Computed values

We ran SevenNet-l3i5 (machine-learned potential) on AlIr3V2 [P4/mmm] and found that its elastic constant C44 is 79.60 GPa, its νH is 0.361, its longitudinal sound speed in the polycrystalline material is 4.846 km s⁻¹, its transverse elastic wave velocity in the polycrystal is 2.257 km s⁻¹ and its Debye temperature (elastic) is 314.1 K. When chalcopyrite copper gallium ditelluride is calculated with PET-OMAD-S (machine-learned potential), the elastic constant C44 is 30.80 GPa, the νH is 0.315, the longitudinal sound speed in the polycrystalline material is 3.724 km s⁻¹, the transverse elastic wave velocity in the polycrystal is 1.935 km s⁻¹ and the Debye temperature (elastic) is 215.1 K. Experimentally, it has a longitudinal speed of sound of 3.985 km/s (polycrystal, ultrasonic pulse-echo), a transverse speed of sound of 2.072 km/s and a Debye temperature of 183 K (chalcopyrite). When InMg9Si2 [P4/mmm] is calculated with SevenNet-0 (machine-learned potential), the elastic constant C44 is 8.49 GPa, the νH is 0.389, the longitudinal sound speed in the polycrystalline material is 4.501 km s⁻¹, the transverse elastic wave velocity in the polycrystal is 1.917 km s⁻¹ and the Debye temperature (elastic) is 234.9 K. We ran PET-OMat-S (machine-learned potential) on MgAgNaSiTe4 [I-4] and found that its elastic constant C44 is 11.45 GPa, its νH is 0.379, its longitudinal sound speed in the polycrystalline material is 3.042 km s⁻¹, its transverse elastic wave velocity in the polycrystal is 1.343 km s⁻¹ and its Debye temperature (elastic) is 139.7 K.